Calculated properties

Calculations on rhombohedral KBe$_{2}$BO$_{3}$F$_{2}$ in R32, No. 155 with B3LYP yield a theoretical maximum gap around the Fermi energy of 8.223 eV and a theoretical highest occupied to lowest unoccupied eigenvalue gap of 8.223 eV. In the lab, it shows an optical gap of 8.43 eV (UV absorption edge).

Calculations on KLaO2 in R-3m with PBE0@PBE yield a theoretical maximum gap around the Fermi energy of 6.144 eV and a theoretical highest occupied to lowest unoccupied eigenvalue gap of 6.144 eV.

Calculations on a neutral Mo-on-S antisite in 2H-molybdenum(IV) sulfide in P6$_{3}$/mmc, No. 194 (24-atom cell) with HSE yield a theoretical maximum gap around the Fermi energy of 1.096 eV, a theoretical highest occupied to lowest unoccupied eigenvalue gap of 1.096 eV and a maximum local spin moment of 2.126 Bohr magnetons.

With optB88-vdW, we obtain for 2H-molybdenum(IV) selenide in P6$_{3}$/mmc, No. 194 a theoretical maximum gap around the Fermi energy of 0.775 eV and a theoretical highest occupied to lowest unoccupied eigenvalue gap of 0.775 eV. In experiments on it, the band gap is 1.1 eV (n-type).

With r²SCAN+D4, we obtain for P substituting for Se (site 1 of 4) in In3GaSe4 in P3m1 (1 in 16) (remark: doubtful: the moment doesn't fit the electron count, so bands are partly filled on this k-mesh) a theoretical maximum gap around the Fermi energy of 0.512 eV and a theoretical highest occupied to lowest unoccupied eigenvalue gap of 0.000 eV.

Calculations on a neutral Cd vacancy (site 1 of 4) in Cd4Hg2SSe5 in Cm (36-atom cell) with r²SCAN yield a theoretical maximum gap around the Fermi energy of 0.659 eV and a theoretical highest occupied to lowest unoccupied eigenvalue gap of 0.000 eV.

Calculations on monoclinic Sc$_{5}$InN$_{6}$ in P2/m, No. 10 with HSE yield a theoretical maximum gap around the Fermi energy of 1.583 eV and a theoretical highest occupied to lowest unoccupied eigenvalue gap of 1.583 eV.

Calculations on a neutral Si vacancy (site 2 of 2) in HfSi5N8 in I-4 (28-atom cell) with HSE06@PBE (remark: doubtful: the cell, or its vacuum, may be too small for this result) yield a theoretical maximum gap around the Fermi energy of 2.169 eV, a theoretical highest occupied to lowest unoccupied eigenvalue gap of 1.403 eV, a total spin moment per cell of 2 Bohr magnetons and a maximum local spin moment of 0.233 Bohr magnetons.

With PBE0@PBE, we obtain for a neutral Mg self-interstitial in rhombohedral magnesium nitride chloride in R$\bar{3}$m, No. 166 (28-atom cell) a theoretical maximum gap around the Fermi energy of 2.694 eV and a theoretical highest occupied to lowest unoccupied eigenvalue gap of 1.849 eV.

Calculations on the neutral Ga vacancy (site 1 of 2) in monoclinic ordered In$_{0.25}$Ga$_{0.5}$Al$_{0.25}$P in Cm, No. 8 (32-atom cell) with GGA-PBEsol yield a theoretical maximum gap around the Fermi energy of 0.418 eV and a theoretical highest occupied to lowest unoccupied eigenvalue gap of 0.000 eV.

With GGA-PBE, we obtain for tetragonal titanium nitride fluoride in I4$_{1}$md, No. 109 a theoretical maximum gap around the Fermi energy of 1.671 eV and a theoretical highest occupied to lowest unoccupied eigenvalue gap of 1.671 eV.

Calculations on S replacing Te in wurtzite magnesium telluride in P6$_{3}$mc, No. 186 (1 in 18) with HSE06@PBE yield a theoretical maximum gap around the Fermi energy of 3.177 eV and a theoretical highest occupied to lowest unoccupied eigenvalue gap of 3.177 eV. Experiment gives undoped MgTe (β, wurtzite, P63mc) a band gap of 3.49 eV (direct).

With HSE, we obtain for trigonal ordered W$_{0.5}$Mo$_{0.5}$S$_{0.75}$Se$_{1.25}$ in P3m1, No. 156 a theoretical maximum gap around the Fermi energy of 1.176 eV and a theoretical highest occupied to lowest unoccupied eigenvalue gap of 1.176 eV.

Calculations on a neutral Mg self-interstitial in monoclinic Na$_{2}$MgSiO$_{4}$ in Pc, No. 7 (32-atom cell) with HSE06@PBE yield a theoretical maximum gap around the Fermi energy of 4.149 eV and a theoretical highest occupied to lowest unoccupied eigenvalue gap of 1.192 eV.

With PBE+D3(BJ), we obtain for tetragonal SrAu$_{2}$O$_{4}$ in I4$_{1}$/a, No. 88 a theoretical maximum gap around the Fermi energy of 1.585 eV and a theoretical highest occupied to lowest unoccupied eigenvalue gap of 1.585 eV.

Calculations on monoclinic ordered Ga$_{0.2}$Al$_{0.8}$P in Cm, No. 8 with HSE06@PBE yield a theoretical maximum gap around the Fermi energy of 2.240 eV and a theoretical highest occupied to lowest unoccupied eigenvalue gap of 2.240 eV.

Calculations on P substituting for Se (4-fold site) in K3SbSe4 in R3c (1 in 16) with GGA-PBEsol yield a theoretical maximum gap around the Fermi energy of 0.872 eV and a theoretical highest occupied to lowest unoccupied eigenvalue gap of 0.000 eV.

With GGA-PBE, we obtain for cubic ordered Ba$_{0.5}$Sr$_{0.5}$Hf$_{0.5}$Ti$_{0.5}$O$_{3}$ in F$\bar{4}$3m, No. 216 a theoretical maximum gap around the Fermi energy of 2.478 eV and a theoretical highest occupied to lowest unoccupied eigenvalue gap of 2.478 eV.

Calculations on the neutral O vacancy in rhombohedral BiAlO$_{3}$ in R3c, No. 161 (40-atom cell) with HSE06@PBE yield a theoretical maximum gap around the Fermi energy of 1.759 eV and a theoretical highest occupied to lowest unoccupied eigenvalue gap of 1.562 eV.

With GGA-PBE, we obtain for the neutral Al vacancy in LuYAl2O6 in Imm2 (simulation box of 40 atoms) a theoretical maximum gap around the Fermi energy of 4.468 eV and a theoretical highest occupied to lowest unoccupied eigenvalue gap of 0.000 eV.

With HSE06@PBE, we obtain for Al3BN4 in P-42m (under +2.4% of biaxial strain in the (001) plane) a theoretical maximum gap around the Fermi energy of 4.358 eV and a theoretical highest occupied to lowest unoccupied eigenvalue gap of 4.358 eV.

With HSE06@PBE, we obtain for the neutral O vacancy (4-fold site) in orthorhombic ordered Sn$_{0.5}$Si$_{0.5}$O$_{2}$ in Cmmm, No. 65 (24-atom cell) a theoretical maximum gap around the Fermi energy of 3.477 eV and a theoretical highest occupied to lowest unoccupied eigenvalue gap of 3.477 eV.

Calculations on monoclinic ordered Sn$_{0.1}$Si$_{0.4}$Ge$_{0.5}$ in Cm, No. 8 with r²SCAN yield a theoretical maximum gap around the Fermi energy of 0.598 eV and a theoretical highest occupied to lowest unoccupied eigenvalue gap of 0.598 eV.

Calculations on hexagonal InAlS$_{3}$ in P6$_{3}$/mmc, No. 194 with HSE yield a theoretical maximum gap around the Fermi energy of 2.174 eV and a theoretical highest occupied to lowest unoccupied eigenvalue gap of 2.174 eV.